Simulation summary

We ran SevenNet-0 (machine-learned potential) on Cl$_{\mathrm{O}}$ (next to 3 Lu) in ScLuLa$_{2}$O$_{6}$ (space group P$\bar{6}$m2) (substituted fraction x = 1/24) (remark: doubtful: the cell, or its vacuum, may be too small for this result) and found that its energy of substitution is 3.28 eV.
When Mg$_{\mathrm{Li}}$ in lithium orthotantalate (space group I$\bar{4}$3m) (substituted fraction x = 1/12) is calculated with r2SCAN+rVV10, the theoretical largest eigenvalue gap in the neighborhood of the Fermi level is 4.131 eV and the theoretical E$_{LUMO}$ − E$_{HOMO}$ is 0.123 eV. When undoped Li3TaO4 (alloy, Fm-3m) is measured, the band gap is 4.65 eV.
When the (110) surface of CaYCu2Ga4 (space group Amm2) (7.1 Å film) is calculated with HSE06 (remark: doubtful), the density of electronic states g(E) within roughly 0.2 eV on either side of the Fermi level is 0.247 states/eV per atom.
We ran HSE06 on W substituting for Ta (site 1 of 3) in Ta6VC7 (space group R-3m) (16.7% W) and found that its density of electronic states g(E) within roughly 0.4 eV on either side of the Fermi level is 0.298 states/eV per atom.
When a neutral Al vacancy in NbAuAl2 (space group P4/mmm) (32-atom cell, from the pure elements) is calculated with HSE06 (remark: doubtful: it includes the strain energy of another functional's geometry), the E$_{form}$ is 2.47 eV.
We ran rVV10 on Ru substituting for Ta (site 1 of 2) in 6R-TaSe2 (space group R3m) (1 in 8) and found that its energy of substitution is 0.69 eV.
We ran optB88-vdW on the (100) surface of CdHg4SSe4 (space group Imm2) (8.6 Å film) and found that its IP is 5.65 eV.
We ran rVV10 on V$_{\mathrm{W}}^{×}$ in tungsten tetrachloride (space group C2/m) (supercell of 40 atoms, under chlorine-rich conditions) and found that its E$_{form}$ is -1.77 eV.